ordered ZnYCuAs₁.₅P₀.₅ (space group No. 8), -1% biaxial strain in the (001) plane; r2SCAN (remark: without LO-TO splitting); highest optical phonon frequency at Γ: 289 cm-1
HfZrO4 (space group Pmmn), 2 + 2 superlattice; rMS-RPBEl; average volume per atom: 11 Å3/atom
ordered In₀.₄Al₀.₂Ga₀.₄P₀.₈As₀.₂ (space group No. 8); PBEsol; electron effective mass m*: 0.09 mₑ
In₂Ga₂P₃Bi (space group No. 35); r2SCAN; density ρ: 5.443 g cm⁻³; average nearest-neighbor distance: 2.489 Å; a: 8.247 Å; lattice parameter b: 8.362 Å; lattice parameter c: 5.937 Å; average distance from the Bi site to its 4 nearest neighbors: 2.711 Å
AcHgO₆I (space group No. 149), +3% biaxial strain in the (0001) plane, other dimensions held; r2SCAN; lowest zone-center optical phonon frequency (negative if imaginary): 40.86 cm-1; direction-averaged optical dielectric constant: 3.902; zero-frequency electronic refractive index (directional average): 1.975
stannite Cu2CdGeSe4 (space group I-42m), +1.6% uniaxial strain along [100]; AM05; average volume per atom: 24 Å3/atom
Sn2C3Si3 (space group R3m); PBEsol; density of states within about 0.2 eV of the Fermi energy: 0.240 states/eV per atom
ZrS2 (space group R-3m); r2SCAN0; calculated Eg (direct): 3.397 eV
LaPdGa intermetallic (space group No. 187); r2SCAN+SOC; density of states within about 0.2 eV of the Fermi energy: 0.710 states/eV per atom; mean Fermi velocity ⟨vF⟩: 4.853 10⁵ m/s
tetragonal barium titanate (space group No. 99); SOGGA (remark: without LO-TO splitting); highest optical phonon frequency at Γ: 504 cm-1; vs observed: highest zone-centre phonon 515 cm⁻¹ (single crystal, Raman)
L10 MnPd, +3% uniaxial strain along [001], other dimensions held; PBEsol+DMFT; largest long-lived d-shell local moment in the paramagnetic state: 3.999 μ_B; instantaneous d-shell moment (maximum over sites): 4.078 μ_B
Co2CuAl2 (space group Cm); PET-OMat-S (machine-learned potential); maximum zone-centre phonon frequency ω_max of the modelled cell: 428.7 cm-1
SrAgO₂ (strontium silver oxide) (space group No. 123); r2SCAN; bulk modulus B: 106 GPa
Ti₂WPt intermetallic (space group No. 225); LDA; mean Fermi velocity ⟨vF⟩: 3.786 10⁵ m/s
orthorhombic Cu2GeSe3 (space group Imm2), +0.5% biaxial strain in the (001) plane; PBEsol; lowest zone-center optical phonon frequency (negative if imaginary): 51.76 cm-1
Ti₃Mo₃IrAl intermetallic (space group No. 146); PBEsol; bulk modulus B: 209 GPa
ordered Hf₀.₅Ti₀.₅As₀.₅P₀.₅ (space group No. 187); MACE-MPA-0 (machine-learned potential); lowest zone-center optical phonon frequency (negative if imaginary): 79.59 cm-1
SnO (tin monoxide) (space group No. 31), +1.2% shear strain between [100] and [001]; r2SCAN+rVV10; average nearest-neighbor distance: 2.118 Å; minimum distance from O to its nearest neighbors: 2.118 Å; longest O bond length in the first coordination shell: 2.129 Å
KLaIn₂Br₆ (potassium lanthanum indium bromide) (space group No. 146); HISS+SOC; calculated energy band gap: 4.3 eV
stannite copper zinc silicon sulfide (space group No. 121); HISS; calculated energy band gap: 3.1 eV; vs observed: Cu2ZnSiS4 (α, orthorhombic): band gap 3.04 eV
hexagonal vanadium disilicide, +0.75% shear strain between [11-20] and [1-100]; PBEsol; lowest zone-center optical phonon frequency (negative if imaginary): 156.4 cm-1
RhRu intermetallic (space group No. 221), on the lattice of RhAl; LDA+SOC; density of states within about 0.2 eV of the Fermi energy: 1.946 states/eV per atom; mean Fermi velocity ⟨vF⟩: 2.999 10⁵ m/s
Ta4Cr3 (space group P6/mmm); PET-OMat-S (machine-learned potential); GH: 93.18 GPa; aggregate Young's modulus Y (VRH): 245.2 GPa; elastic constant C11: 351.1 GPa; elastic constant C12: 160.8 GPa; elastic constant C13: 152.0 GPa; elastic constant C33: 366.4 GPa
WMo₅ intermetallic (space group No. 164); HSE06; density of states within about 0.2 eV of the Fermi energy: 0.343 states/eV per atom